ZrNb₂MoN₄ (space group P3m1, trigonal)
functional: PET-OMat-S (machine-learned potential)
lowest optical phonon at the zone centre (negative if imaginary): 111.2 cm⁻¹

CoPt₂NiSi₄ (space group Pm, monoclinic), -3% uniaxial strain along [001]
functional: PBEsol
volume: 13.1 Å³/atom

WMoSe₂Te₂ (space group P6̄m2, hexagonal), +2.4% biaxial strain in the (0001) plane, other dimensions held
functional: LDA
energy relative to the unstrained cell: 15.47 meV/atom
mean in-plane stress, positive in tension: 4.582 GPa

monoclinic K₂SnBr₆, -1.5% biaxial strain in the (001) plane, other dimensions held
functional: PBEsol
energy relative to the unstrained cell: 1.274 meV/atom
mean in-plane stress, positive in tension: -0.382 GPa

Mn2Se3 (space group R-3c), on the lattice of Mn2S3
functional: AM05
density of states within about 0.2 eV of the Fermi level: 0.701 states/eV per atom
largest spin moment on one atom: 1.355 μB

Ni₆Ge₂P (space group P6̄2m, hexagonal), at 2 GPa
functional: LDA
density of states within about 0.2 eV of the Fermi level: 0.212 states/eV per atom

zinc-blende InP, -1% biaxial strain in the (001) plane
functional: LDA
volume: 24.7 Å³/atom
experiment: unstrained InP (F-43m): volume = 25.03 Å³/atom (diffraction)

Al₆N₅P (space group P3m1, trigonal), on the lattice of Ga6N5P
functional: r2SCAN
density of states within about 0.4 eV of the Fermi level: 0.040 states/eV per atom

Ge₂BiSb₃Te₈ (space group Cm, monoclinic), -0.8% uniaxial strain along [100]
functional: MACE-MPA-0 (machine-learned potential)
volume: 34.1 Å³/atom

CsCdSb (space group P4/nmm)
functional: PET-OMAD-S (machine-learned potential)
shear modulus (Hill average): 11.47 GPa
Young's modulus (Hill average): 28.38 GPa
elastic constant C11: 38.48 GPa
elastic constant C12: 6.59 GPa
elastic constant C13: 12.08 GPa
elastic constant C33: 24.97 GPa

ordered W₀.₅Mo₀.₅O₃ (space group Cmm2, orthorhombic), started as Cmm2 (form 2)
functional: SCAN
remark: doubtful: a label or description may not fit the structure that was computed
energy relative to the Cmm2 (form 1) structure: 0.030 meV/atom

CoFe2Ni (space group Pmm2)
functional: EAM (force field)
bulk modulus: 146 GPa

HfSi₃O₈ (space group P3m1, trigonal), on the lattice of GeSi3O8
functional: SCAN
calculated smallest direct gap: 5.082 eV

SrAl₂TiO₆ (space group I4̄2m, tetragonal)
functional: r2SCAN
hole mass (harmonic mean over directions): 1.065 m_e

Sn₃N₄ (space group P31c, trigonal)
functional: PET-OMat-S (machine-learned potential)
volume: 17.4 Å³/atom

TiNbAlC (space group P6̄m2, hexagonal), +1.6% biaxial strain in the (0001) plane
functional: r2SCAN
density of states within about 0.2 eV of the Fermi level: 0.347 states/eV per atom
energy relative to the unstrained cell: 7.756 meV/atom
mean in-plane stress, positive in tension: 5.349 GPa

BaSrHf2O6 (space group Imm2)
functional: HSE06
calculated smallest direct gap: 5.382 eV

Zn₃Ge₃P₄F₄ (space group Imm2, orthorhombic), at 1.5 GPa
functional: PBE
remark: doubtful
longest distance from F to its first shell of neighbours: 2.083 Å

GaP, 2D sheet
functional: PET-OMAD-S (machine-learned potential)
remark: without LO-TO splitting
top optical phonon: 438 cm-1

Al₂SiO₅ (space group C2/c, monoclinic)
functional: PBE
energy relative to the P-1 structure: 83.21 meV/atom

Pb₂ZrGeO₆ (space group Amm2, orthorhombic)
functional: PBEsol
lowest optical phonon at the zone centre (negative if imaginary): 48.04 cm⁻¹
mean electronic relative permittivity: 5.964
long-wavelength refractive index (mean over directions): 2.442

MoCSi (space group I4mm, tetragonal)
functional: PET-MAD-S 1.6 (machine-learned potential)
remark: doubtful: the cell is unstable against strain in DFT
shear modulus (Hill average): 107.4 GPa
Young's modulus (Hill average): 276.5 GPa
elastic constant C11: 478.2 GPa
elastic constant C12: 186.9 GPa
elastic constant C13: 101.6 GPa
elastic constant C33: 293.4 GPa

BaCaSn₂O₆ (space group Imm2, orthorhombic)
functional: PBE
density: 6.085 g/cm³
mean distance to the nearest neighbour: 2.179 Å
lattice constant a: 5.858 Å
lattice constant b: 8.177 Å
lattice constant c: 5.820 Å
mean distance from the Sn site to its 6 nearest neighbours: 2.102 Å

rutile FeF₂, +2.25% shear strain between [110] and [001]
functional: PBE
largest spin moment on one atom: 3.313 μB
energy relative to the unstrained cell: 0.635 meV/atom
shear stress: 0.724 GPa
experiment: unstrained FeF2 (rutile, P42/mnm): ordered moment = 3.93 μB (single crystal, for Fe, high-energy nonresonant magnetic x-ray diffraction)